crystal	symmetry	case	theory	remark	result	experiment
Cu3Se2	P-421m	(100) surface, 6.4 Å film	r2SCAN	-	density of states N(E) averaged over approximately EF ± 0.2 eV 0.766 states/eV per atom	-
LiAuO	No. 139	(100) surface plane, 9.2 Å film	HSE06+D3(BJ)-ATM	-	electron work function 6.25 eV	-
TaWN2	No. 26	point defect C_N (next to 4 Ta and 2 W), 25% C	r2SCAN	-	density of states N(E) averaged over approximately EF ± 0.4 eV 0.233 states/eV per atom	-
W3SSe5	-	sheet	r2SCAN	-	ΔHf -0.65 eV/atom	-
Ge3C	No. 187	-	PBE	-	density of states N(E) averaged over approximately EF ± 0.2 eV 0.257 states/eV per atom	-
Cr2Tl	I4/mmm	(100) surface, 6.1 Å film	vdW-DF-cx	doubtful: it includes the strain energy of another functional's geometry	surface energy per unit area 1.31 J/m2	-
TaN	-	(10-10)-oriented film, about 8 Å thick, with W for the outermost Ta	PBE	-	density of states N(E) averaged over approximately EF ± 0.2 eV 0.750 states/eV per atom	-
2H-MoS2	P63/mmc	Bi substituting for Mo, 1 in 8	PBE0	doubtful: the moment doesn't fit the electron count, so bands are partly filled on this k-mesh	calculated energy separation between the highest filled and lowest empty states 0.000 eV; net spin magnetic moment per cell 0.502 Bohr magnetons; largest single-site spin moment (m_max) 0.122 Bohr magnetons	-
ordered AlP0.25As0.5Sb0.25	No. 111	point defect Se_P, 1 in 4	PBE	-	calculated largest energy gap near the Fermi level 0.575 eV; calculated energy separation between the highest filled and lowest empty states 0.000 eV	-
ordered Hf0.5Zr0.5MoS4	No. 6	-	PBE+D3(BJ)	doubtful	density of states N(E) averaged over approximately EF ± 0.4 eV 0.187 states/eV per atom	-
Nb2O5	No. 59	-	r2SCAN	-	average volume per atom 14.0 Å³ per atom	Nb2O5 (C2/c): volume 11.91 Å³/atom (diffraction)
C14 Mg2Y	P63/mmc	neutral Mg vacancy (site 1 of 2), 36-atom cell, Y-rich	r²SCAN+rVV10	doubtful: it includes the strain energy of another functional's geometry	formation energy 1.35 eV	-
B3 AlP	-	(110) surface plane, 11.6 Å film	revPBE+D3(BJ)	doubtful: it includes the strain energy of another functional's geometry	surface energy per unit area 1.31 J/m2	-
PbCdSSe	No. 186	(10-10) surface plane, 7.1 Å film	PBE	-	calculated minimum direct band gap 1.609 eV	-
Sc2Ge2Se5	No. 164	2D sheet, 2 layers	LDA	-	calculated minimum direct band gap 0.846 eV	-
Ga13C2	No. 166	neutral point defect H_i, 30-atom cell	PBEsol	-	density of states N(E) averaged over approximately EF ± 0.4 eV 0.207 states/eV per atom	-
rock-salt BaO	Fm-3m	(001) surface, 14.0 Å film	PBEsol	-	electron affinity χ 1.18 eV	BaO (Fm-3m): electron affinity 1 eV (single crystal, approximate value, optical)
TiRh	No. 187	-	PET-MAD-S 1.6 (machine-learned potential)	-	ΔHf -0.58 eV/atom	TiRh (phase not stated): formation enthalpy -143 kJ/mol, or -0.741 eV/atom (calorimetry at 1400 K, high-temperature mixing calorimetry)
Bi2ZnS4	No. 122	-	PET-OMAD-S (machine-learned potential)	-	ΔHf -0.45 eV/atom	-
ordered SnSi1.5Ge0.5N4	No. 6	point defect Hf_Sn (site 1 of 2), 1 in 4	r2SCAN	-	lattice parameter a 7.933 angstrom; lattice constant b 3.083 angstrom; length of lattice vector c 8.070 angstrom; average bond length at the dopant site (4 nearest neighbors) 1.996 angstrom; atomic volume change ΔΩ/Ω0 0.370 %	-
alpha-GeTe	No. 160	-	PBEsol	-	lattice parameter a 4.156 angstrom; length of lattice vector c 10.44 angstrom; volumetric mass density 6.385 g/cm^3; mean nearest-neighbor separation 2.827 angstrom; separation of the closest pair of atoms 2.827 angstrom	a = 4.17, c = 10.71 Å (rhombohedral), density 6.19 g/cm³ (rhombohedral)
Ti4Al2CN	P-3m1	neutral Al vacancy, 32-atom cell	PBE	-	density of states N(E) averaged over approximately EF ± 0.4 eV 0.554 states/eV per atom	-
ordered Mo0.5W0.5Se2	No. 12	2D sheet, 1 layer	PBE	-	calculated minimum direct band gap 1.518 eV	bulk Mo0.5W0.5Se2 (alloy, P63/mmc): smallest direct gap 1.6 eV (80 K, reflectance)
ordered Hg0.5Zn0.5Se	No. 156	-	Stillinger-Weber (force field)	-	softest optical mode frequency at q = 0 (negative if unstable) 56.37 cm⁻¹	-
ordered Rb0.4K0.6Cl	No. 12	(010) surface plane, 8.0 Å film	PBE0@PBE	-	calculated energy band gap 6.17 eV	-
ZnS	-	(10-10) film, about 13 Å thick, with Se for the outermost S	r2SCAN	-	ionisation energy 5.82 eV	-
ordered Ba0.8Sr0.2	No. 87	-	PBE	-	bulk modulus 18 GPa	-
Mg2Zn3S5	R3m	(11-20) surface, 7.7 Å film	r2SCAN	-	calculated energy band gap 3.41 eV	-
Ge2N2O	Cm	neutral O vacancy, 30-atom cell, from the pure elements	PBEsol	-	formation energy 3.33 eV	-
Ge	P63/mmc	(0001) surface, 7.4 Å film	r²SCAN+SOC	doubtful: it includes the strain energy of another functional's geometry	surface energy per unit area 0.34 J/m2	Ge (Fd-3m): surface energy 1.06 J/m² ({111} implied)
Fe2CoAu	No. 47	-	PBE	without LO-TO splitting	maximum zone-center phonon frequency (no LO-TO splitting) 257 cm⁻¹	-
alpha-MoCl3	-	2D sheet, 1 layer	HSE06@PBE	-	electron affinity χ 4.26 eV	-